Computed values

According to MACE-MPA-0 (machine-learned potential), Ba2CuAuAs2 in C2/m, No. 12 has a bulk modulus B of 49 GPa.
According to LDA, Pd3Cu in P6_3/mmc, No. 194 has a bulk modulus B of 217 GPa.
At the SevenNet-0 (machine-learned potential) level, RuRh3 in P4/mmm shows a bulk modulus B of 253 GPa.
At the SOGGA level, YRhZnCd3 in R3m, No. 160 shows a bulk modulus B of 107 GPa.
At the PET-OMat-S (machine-learned potential) level, In3NAsSb in Cm, No. 8 shows a bulk modulus B of 55 GPa.
According to PBEsol, NaLiO2 in Cm has a bulk modulus B of 61 GPa.
At the r²SCAN level, HfZr3Ir4Sb4 in P-42m shows a bulk modulus B of 151 GPa.
At the PBEsol level, Fe4Pt2Pd5Ni5 in Cm, No. 8 shows a bulk modulus B of 217 GPa.
At the SevenNet-0 (machine-learned potential) level, ZnCdGe2N4 in Pc shows a bulk modulus B of 149 GPa.
At the PBEsol level, Ra2LuMoO6 in Fm-3m, No. 225 shows a bulk modulus B of 154 GPa.
According to r²SCAN, ordered K0.5Rb0.5LiTe in P4mm, No. 99 has a bulk modulus B of 20 GPa.
At the MACE-MPA-0 (machine-learned potential) level, Co14AgRh in Cm, No. 8 shows a bulk modulus B of 186 GPa.
At the r²SCAN level, ZnTeO3 (zinc tellurite) in Pnma, No. 62 shows a bulk modulus B of 82 GPa.
According to MACE-MPA-0 (machine-learned potential), ordered HgSe0.25S0.75 in Cm, No. 8 has a bulk modulus B of 45 GPa.
At the PET-MAD-S 1.6 (machine-learned potential) level, Ca3ZnN in Pm-3m, No. 221 shows a bulk modulus B of 46 GPa.
At the MACE-MPA-0 (machine-learned potential) level, CaRuNiSi2 in I-4m2, No. 119 shows a bulk modulus B of 108 GPa.
According to SevenNet-0 (machine-learned potential), LiCu2AgZrSe4 in P-42m, No. 111 has a bulk modulus B of 39 GPa.
According to PET-OMat-S (machine-learned potential), Au2Cu2Sn in P4/mbm, No. 127 has a bulk modulus B of 108 GPa.
At the SevenNet-0+D3(BJ) (machine-learned potential) level, SrSbO2Cl in Cmcm, No. 63 shows a bulk modulus B of 59 GPa.
According to r²SCAN, Ti2VSi2Ge in Cmmm, No. 65 has a bulk modulus B of 146 GPa.
At the PET-MAD-S 1.6+D3(BJ) (machine-learned potential) level, geikielite (magnesium titanate) shows a bulk modulus B of 174 GPa. When it is measured, the bulk modulus is 161 GPa (single crystal, high-pressure single-crystal X-ray diffraction).
At the PET-OMat-S (machine-learned potential) level, BaSe3 (barium triselenide) in Cmcm, No. 63 shows a bulk modulus B of 17 GPa.
According to EAM (force field), FeCoPt2 in Pmmm, No. 47 has a bulk modulus B of 224 GPa.
At the PBEsol level, VPd12 in Im-3, No. 204 shows a bulk modulus B of 190 GPa.
According to MACE-MPA-0 (machine-learned potential), Rb2NaAs in P6_3/mmc, No. 194 has a bulk modulus B of 11 GPa.
At the MACE-MPA-0 (machine-learned potential) level, CaMg6Y2 in P6/mmm, No. 191 shows a bulk modulus B of 33 GPa.
According to MACE-MPA-0 (machine-learned potential), La6C2BiSb in Fm-3m, No. 225 has a bulk modulus B of 55 GPa.
According to LDA, NbCo2Ni2Ag in Imm2, No. 44 (remark: doubtful) has a bulk modulus B of 248 GPa.
At the PBEsol level, PdAgZnIn in F-43m shows a bulk modulus B of 126 GPa.
According to PET-OMat-S (machine-learned potential), FeNi2 in I4/mmm, No. 139 has a bulk modulus B of 164 GPa.
According to rVV10, ScSbSeTe2 in C2/m has a bulk modulus B of 31 GPa.
According to PBEsol, HgMoNi2 in P4/mmm, No. 123 has a bulk modulus B of 188 GPa.